Computed values

With MACE-MPA-0 (machine-learned potential), we obtain for delta′-niobium nitride (uniaxial strain ε = +0.8% along [1-100]) a cell volume per atom of 10.9 A^3/atom. Experimentally, unstrained NbN (P63/mmc) has a volume of 10.55 Å³/atom (diffraction).
With DFT (PBEsol), we obtain for NbO4V in No. 65 (uniaxial strain ε = +0.75% along [001]) a magnetic moment per atom of 0.30 Bohr magnetons per atom.
With DFT-LDA, we obtain for MoReTe4 in No. 187 a density of states at the Fermi level of 0.670 states/eV per atom, a largest local magnetic moment (spin contribution) of 0.000 μB and a spin polarization near the Fermi level of 13.87 %.
With GW (G0W0 from PBE), we obtain for AlPO4 in I-4 a theoretical band gap of 9.06 eV. When AlPO4 (phase not stated) is measured, the optical gap is 8.1 eV.
Calculations on HfZr3O8 in C2/m (-3% uniaxial strain along [010]) with DFT (PBEsol) yield a longest O bond length in the first coordination shell of 2.108 Å and an average Poisson strain of 1.022 %.
Calculations on a sheet of HfTi2Se6 (+2.4% uniaxial strain in its plane, at right angles to a shortest lattice vector, other dimensions held) with DFT (PBEsol) yield a theoretical band gap of 0.00 eV.
Calculations on berndtite (tin disulfide) in No. 164 with PET-OMat-S+D3(BJ) (machine-learned potential) yield a cell volume per atom of 22.6 A^3/atom.
With DFT (PBEsol), we obtain for GeNi4Si in No. 187 (fixed Ir4SiGe cell) a theoretical band gap of 0.00 eV.
Calculations on HfSSe in P3m1 (+3% biaxial strain in the (0001) plane) with r²SCAN+D3(BJ) (remark: doubtful) yield a me* of 0.64 m_0.
Calculations on Al2O5Si in No. 15 with rigid-ion Morse (force field) yield a bulk modulus K of 270 GPa. As measured, Al2O5Si (sillimanite, Pnma) has a bulk modulus of 170.8 GPa (single crystal, 298 K, adiabatic).
Calculations on LiPbN in P42/mmc with PET-MAD-S 1.6 (machine-learned potential) yield a ΔHf of 0.16 eV per atom.
With PET-MAD-S 1.6 (machine-learned potential), we obtain for C3GeSn4 in No. 38 a bulk modulus K of 94 GPa.